Computed values

Q: What does r2SCAN meta-GGA give for triclinic K$_2$H$_4$CoS$_2$O$_{10}$ (P-1)?
A: The maximum site-projected spin moment is 2.725 μ_B.

Q: What does TASK give for beta-MnO$_2$ (P4$_2$/mnm)?
A: The maximum site-projected spin moment is 2.949 μ_B.
In the lab, it shows an ordered moment of 2.34 μB (for Mn).

Q: What does r2SCAN meta-GGA give for trigonal RbCrVCl$_6$ (P-31m)?
A: The maximum site-projected spin moment is 3.342 μ_B and the E − E(P312 ordering) is 33.59 meV per atom.

Q: What does r2SCAN meta-GGA give for rhombohedral La$_2$VNiO$_6$ (R-3) (+1% (0001) biaxial strain) (remark: not the ground state)?
A: The maximum site-projected spin moment is 1.624 μ_B, the E$_{strain}$ is 2.251 meV per atom and the half-trace of the in-plane stress tensor (compression negative) is 3.315 GPa.

Task: estimate the TASK result for trigonal RbCrSe$_2$O$_8$ (P-3) (spin-parallel state).
Answer: maximum site-projected spin moment 3.008 μ_B

Task: estimate the optPBE-vdW result for hexagonal Hf$_6$MnAsP (P-6) (AFM, alternating (10-11) planes) (remark: doubtful).
Answer: maximum site-projected spin moment 0.000 μ_B

Q: What does HSE06 hybrid DFT give for triclinic FeS$_6$F$_2$ (P-1) (FM spin arrangement)?
A: The maximum site-projected spin moment is 3.669 μ_B.

Task: estimate the r2SCAN meta-GGA result for monoclinic Cu$_4$Ni$_2$SiGeO$_{10}$ (Cm) (+2.25% uniaxial strain parallel to [001]).
Answer: maximum site-projected spin moment 1.696 μ_B, E$_{strain}$ 3.684 meV per atom and uniaxial tensile stress (negative in compression) 4.573 GPa